First-principles data

DFT (r2SCAN) gives Y2ScTiGe2 in Pccm a density ρ of 5.20 g/cc, an energy above the convex hull of competing phases of 25 meV atom⁻¹, an atomization energy per atom of 4.93 eV per atom and a total density of states (TDOS) at E_F of 0.47 per eV per atom. DFT (r2SCAN) predicts that orthorhombic Al1 Ga2 Ni3 in Cmmm has a density ρ of 8.00 g/cc, an energy above the convex hull of competing phases of 25 meV atom⁻¹, an atomization energy per atom of 4.34 eV per atom and a total density of states (TDOS) at E_F of 0.39 per eV per atom. DFT (r2SCAN) predicts that PdAl4F15 in C2/c has a density ρ of 3.76 g/cc, an energy above the convex hull of competing phases of 20 meV atom⁻¹ and an atomization energy per atom of 4.96 eV per atom. DFT (r2SCAN) gives KCo2Ge2 in I4/mmm a largest local moment of 0.73 μ_B, a J_s of 0.00 T, a magnitude of the spin polarization at the Fermi level of 0.00 % and a magnetic energy difference ΔE = E_other − E_FM (lowest-energy other order) of -5 meV per magnetic atom. r2SCAN+U+rVV10 predicts that the (001) surface of Fe2Cr3O12 in Pbcn (remark: perhaps lowered by a distortion) has a surface energy σ of 0.62 J/m^2. r2SCAN+rVV10 predicts that Ba7Ga3 in P63mc has a ΔE_f of -0.24 eV per atom. hybrid DFT (HSE06) gives perovskite BaSnO₃ a magnetization M of 0.00 μB/atom. DFT (r2SCAN) predicts that CsTi4Ru10Al4Sb2 in I4/mmm has a compression modulus of 88 GPa. DFT (r2SCAN) gives FeCoB2 in Pmc21 a shear modulus G of 155 GPa and an E of 392 GPa. DFT (r2SCAN) gives a rhombohedral Ca3 Ir1 Na1 O6(112̄0) slab in R3̄c (on: anion) a H adsorption energy at an anion site of -1.07 eV. DFT (r2SCAN) gives triclinic O7 Rb2 W2 in P1̄ a cell volume per atom of 17.6 A^3/atom. DFT (r2SCAN) gives wolframite-type GaTaO₄ in P2/c a ΔE_f of -2.69 eV per atom. DFT (r2SCAN) predicts that orthorhombic Au1 Pd5 Sn2 in Immm has a shear modulus G of 44 GPa and an E of 122 GPa. DFT (r2SCAN) predicts that trigonal Hf1 Ho2 Os2 Re6 Sc1 in P3m1 has a shear modulus G of 68 GPa and an E of 186 GPa. hybrid DFT (HSE06) gives monoclinic Cs6 Cu12 Mo2 Re1 S4 Sc1 Se12 Te8 Ti2 in Pm a calculated E_g (direct) of 0.56 eV. DFT (r2SCAN) predicts that ScAl19As20 in P-4 has a compression modulus of 75 GPa. DFT (r2SCAN) gives tetragonal Mg4 O16 S3 Se1 in P4̄m2 a shear modulus G of 46 GPa and an E of 119 GPa. PBE0 gives Li2WO4 in R-3 a cell volume per atom of 13.7 A^3/atom. When it is measured, the volume is 13.61 Å³/atom (diffraction). DFT (r2SCAN) gives the (111) surface of Re3TcGa2Al2Si4 in P4mm (remark: may be polar) a surface energy σ of 2.36 J/m^2. DFT (r2SCAN) predicts that orthorhombic SrB₅C₂N₂H₃ in Cmc2₁ has a shear modulus G of 69 GPa and an E of 172 GPa. DFT (r2SCAN) gives rhombohedral Au1 Ba2 Cu4 La1 in R3̄m a cell volume per atom of 25.9 A^3/atom. r2SCAN+rVV10 predicts that orthorhombic Li1 N2 O2 P1 Ra2 in Cmc2₁ has a compression modulus of 82 GPa. HSE06+MBD-FI (on r2SCAN+D4's structures) gives orthorhombic BiSbSe3 in Pnma (scheme: MBD-FI, parts: layers) a HSE06+MBD-FI exfoliation energy of 16.2 meV/Å². HSE06+D3 predicts that BaSnS2 in P21/c has a ΔE_f of -1.44 eV per atom.